[TASK] NiO3Si [R-3], uniaxial strain ∥ [0001]: -2.25%: calculated band gap = 2.26 eV
[GGA-PBEsol] ordered CuAlSe1.5S0.5 [C2]: energy of formation = -0.66 eV/atom
[WC] NaMgAs [F-43m]: calculated band gap = 0.94 eV
[HSE03] AsNi5Si [P4/mmm], uniaxial strain ∥ [001]: -1%: density of states within about 0.2 eV of the Fermi level = 0.448 states/eV per atom, energy relative to the unstrained cell = 0.401 meV/atom, uniaxial stress, positive in tension = -0.999 GPa
[SOGGA11] B2VW [Amm2], at p = 10 GPa: density of states within about 0.2 eV of the Fermi level = 0.456 states/eV per atom, mean Fermi velocity = 4.628 10⁵ m/s
[GGA-PBEsol] ordered SrScIn0.75Ga0.25 [I4mm], uniaxial strain ∥ [110]: +1%: density of states within about 0.4 eV of the Fermi level = 0.769 states/eV per atom, energy relative to the unstrained cell = 0.206 meV/atom, uniaxial stress, positive in tension = 0.443 GPa
[r²SCAN] TiZnSi [Cmcm]: energy of formation = -0.36 eV/atom
[MS1] GeHfLiRh [F-43m]: volume = 14.5 Å³/atom
[r²SCAN] LaO9Sc5 [Cm], uniaxial strain ∥ [010]: -0.8%: longest distance from La to its first shell of neighbours = 2.575 Å, mean transverse strain = 0.229 %
[r²SCAN] GaO3Sc [R3c]: energy of formation = -2.92 eV/atom
[GGA-PBEsol] ordered Cd0.6Zn0.4S0.2Te0.8 [Imm2]: energy of formation = -0.42 eV/atom
[HSE] Co3Cs2KSe6 [C2/m]: mean distance from K to its 6 nearest neighbours = 3.393 Å, mean distance from Cs to its 6 nearest neighbours = 3.428 Å
[r²SCAN] PbSn2ZnS4 [Cm]: lattice constant a = 15.51 Å, lattice constant b = 3.971 Å, lattice constant c = 6.898 Å, density = 5.161 g/cm³, mean distance to the nearest neighbour = 2.483 Å, β of the conventional cell = 104.7 °
[SCAN] CdO [Fm-3m], biaxial ε_∥ = +2.4%, (001) plane: calculated band gap = 0.00 eV; vs experiment: unstrained CdO (Fm-3m): band gap = 0.84 eV (100 K, thermoreflectance)
[PET-MAD-S 1.6 (machine-learned potential)] SbSc2Se [R3m] (remark: without LO-TO splitting): top optical phonon = 233 cm-1
[r²SCAN] BCFe2Y2 [Imma]: volume = 15.5 Å³/atom